{"compound": "GdB₃O₆", "space_group": "C2/c, monoclinic", "method": "r2SCAN", "remark": "the magnetic order is undecided", "largest atomic moment [μB]": 6.88, "magnetisation [T]": 0.83, "lead of parallel spins over the best other order [meV per magnetic atom]": 0.0}
{"compound": "1T-HfSe₂", "space_group": "P3̄m1, trigonal", "method": "rev-vdW-DF2", "formation energy [eV/atom]": -1.34}
{"compound": "CoAsS", "space_group": "P2₁3, cubic", "measured": "CoAsS (Pca21): volume = 14.49 Å³/atom (diffraction)", "method": "r2SCAN", "volume [Å³/atom]": 14.3}
{"compound": "YCu2Ga2", "space_group": "I4/mmm", "method": "r2SCAN", "shear modulus [GPa]": 38, "Young's modulus [GPa]": 102}
{"compound": "Nb₈InCo₇La₈Ca₈O₄₈", "space_group": "P1, triclinic", "method": "r2SCAN+U", "calculated band gap [eV]": 1.10}
{"compound": "Mn₁₀Si₃Sb₃", "space_group": "P6̄2m, hexagonal", "method": "r2SCAN", "formation energy [eV/atom]": -0.06}
{"compound": "Ga₂Rh₃Sr", "space_group": "P6/mmm, hexagonal", "method": "r2SCAN", "shear modulus [GPa]": 66, "Young's modulus [GPa]": 170}
{"compound": "Fe3Al", "space_group": "Fm-3m", "system": "(110) surface", "method": "RPBE", "remark": "on (110), next to Al and Fe", "energy of N2's fragments side by side in RPBE [eV]": -0.68}
{"compound": "Hf3Ru4In", "space_group": "R-3m", "system": "(01-15) surface", "method": "r2SCAN", "surface energy [J/m2]": 2.47}
{"compound": "Ti₇GaO₁₆", "space_group": "Immm, orthorhombic", "method": "r2SCANh", "calculated band gap [eV]": 0.00}
{"compound": "Ti₃Ge", "space_group": "I4̄, tetragonal", "method": "r2SCAN", "shear modulus [GPa]": 64, "Young's modulus [GPa]": 165}
{"compound": "Zn₃Li₂Ge₆O₁₆", "space_group": "P2₁, monoclinic", "method": "r2SCAN", "net magnetic moment [μB/atom]": 0.00}
{"compound": "RuNiNd₂", "space_group": "P2₁/m, monoclinic", "method": "r2SCAN", "remark": "4f moments left out", "net magnetic moment [μB/atom]": 0.00}
{"compound": "Ti₃LiO₆(201) slab", "space_group": "Cm, monoclinic", "method": "RPBE", "adsorption energy of H by RPBE [eV]": 0.18}
{"compound": "NiAs-type TiSb(112̄3) slab", "space_group": "P6₃/mmc, hexagonal", "method": "r2SCAN", "work function [eV]": 4.32}
{"compound": "Sn₂Sr₅P₆", "space_group": "Pbam, orthorhombic", "system": "substitutional Na impurity at the Sr site (Na_Sr)", "method": "r2SCAN, against HSE06's band edges", "defect's donor level, below the conduction-band bottom [eV]": 0.74, "defect's deepest level, from the nearer band edge [eV]": 0.27, "dopant acceptor level above the valence-band top [eV]": 0.27}
{"compound": "Hf₄CN", "space_group": "I4₁md, tetragonal", "system": "no spin", "method": "r2SCAN", "density [g/cm³]": 12.95, "cohesive energy [eV/atom]": 7.35, "states at Fermi level [per eV per atom]": 0.424}
{"compound": "pseudobrookite-type TiGa₂O₅", "method": "HSE06", "calculated least direct gap [eV]": 4.72, "calculated band gap with spin-orbit coupling [eV]": 4.63}
{"compound": "SrGaTaO5", "space_group": "C2/c", "method": "an estimate of Ce³⁺'s light (r2SCAN+U ΔSCF and a learned potential's force constants, scaled to measurement)", "estimated energy of Ce³⁺'s 5d-4f emission [eV]": 3.21}
{"compound": "ZrScN₂(101̄4) slab", "space_group": "R3̄m, rhombohedral", "method": "RPA, on RPBE's structures", "adsorption energy of CO in the RPA [eV]": -0.33}
{"compound": "Cd₂BiSbO₆", "space_group": "R3, rhombohedral", "method": "HSE06", "calculated band gap [eV]": 3.23}
{"compound": "C14 Co₃Nb₂Si", "system": "compare: elements", "method": "RPBE", "volume in RPBE [Å³ per atom]": 13.07, "formation energy in RPBE [eV per atom]": -0.434, "largest moment on an atom in RPBE [μB]": 0.00}
{"compound": "FeRhSb4", "space_group": "P-1", "system": "(001) surface", "method": "RPBE", "adsorption energy of H by RPBE [eV]": -0.04, "adsorption energy of OH by RPBE [eV]": 0.27, "adsorption energy of H less that of OH by RPBE [eV]": -0.31}
{"compound": "PbO", "space_group": "P4/nmm, tetragonal", "system": "no spin", "measured": "PbO (red, P4/nmm): formation enthalpy = -52.4 kcal/mol (298 K)", "method": "r2SCAN", "formation energy [eV/atom]": -1.25}
{"compound": "Zn₃SeS₂", "space_group": "Cc, monoclinic", "method": "r2SCAN", "electronic permittivity by r2SCAN": 5.76}
{"compound": "Ti₂K₂O₅", "space_group": "C2/m, monoclinic", "method": "HSE06", "calculated least direct gap [eV]": 5.06}
{"compound": "wurtzite-stannite ZnCu₂SiS₄", "method": "HSE06 with spin-orbit coupling where it matters, at 300 K", "density-of-states mass of the holes in HSE06 [mₑ]": 1.26}
{"compound": "ZrTa3C4", "space_group": "R-3m", "system": "(01-18) surface, slab: large", "method": "the study of adsorption in BEEF-vdW (on RPBE's structures)", "spread of the adsorption energy of CO over BEEF-vdW's ensemble [eV]": 0.13}
{"compound": "InScN₂", "space_group": "Pmc2₁, orthorhombic", "method": "r2SCAN", "volume [Å³/atom]": 14.9}
{"compound": "α-SnSe", "space_group": "Pnma", "measured": "formation enthalpy = -94.1 kJ/mol (298 K)", "method": "optB86b-vdW", "formation energy [eV/atom]": -0.47}
{"compound": "Sn₂CdAs₂", "space_group": "I4₁/amd, tetragonal", "method": "HSE06 with spin-orbit coupling", "narrowing of HSE06's band gap by spin-orbit coupling [eV]": 0.00}
{"compound": "AlGaCr₄C₂", "space_group": "P6̄m2, hexagonal", "method": "r2SCAN", "net magnetic moment [μB/atom]": 0.00}